Calculated properties

r2SCAN+rVV10 run on RbBeP (Pnma) finished: shear modulus = 17 GPa, E-modulus = 43 GPa
r2SCAN+U+rVV10 run on Mn2FeCl6 (Pnnm) finished: formation energy from the elements = -1.48 eV per atom
r2SCAN meta-GGA run on AcCuS2 (Cmc21) finished: formation energy from the elements = -1.69 eV per atom
r2SCAN+rVV10 run on Bi2Hf5S13 (P2/m) finished: mass per unit volume = 5.99 g/cm³, cohesive energy of the solid = 5.34 eV per atom
PBEsol+DMFT at 600 K with a fixed double counting run on FeV3O6 (R3), double counting: fixed, kelvin: 600 finished: percentage of magnetic-ion-derived states at the poorer edge of the DMFT gap E_g, reported as 0 if E_g is zero or set by a wide band = 0.0 %
r2SCAN meta-GGA run on sodium yttrium carbonate (I222) finished: total magnetic moment per atom = 0.00 Bohr magnetons per atom
r2SCAN+rVV10 run on K2LiCoBr6 (P-3m1) finished: mass per unit volume = 3.78 g/cm³, signed distance to the hull of all other phases (positive above) = 21 meV per atom, cohesive energy of the solid = 3.06 eV per atom
r2SCAN meta-GGA run on CaLa3Co3C3 (Pmmm) finished: volume per atom = 20.3 Å3/atom
r2SCAN meta-GGA run on Co (Fm-3m), no spin finished: volume per atom = 9.9 Å3/atom; vs experiment: Co (Fm-3m): volume = 11.13 Å³/atom (291 K, diffraction)
r2SCAN linear response run on Cs4Li2RuP4 (P-42m) finished: spin-wave bandwidth (linear response) = 61 meV, Weiss temperature from linear-response exchange parameters = -185 K, magnon velocity v_m calculated by the linear-response method = 41.2 km s⁻¹
r2SCAN+U run on Cs3NiO2(O2) (P-1) finished: volume per atom = 26.4 Å3/atom
r2SCAN+U run on Fe3VO6 (P1) finished: mass per unit volume = 4.73 g/cm³, signed distance to the hull of all other phases (positive above) = 74 meV per atom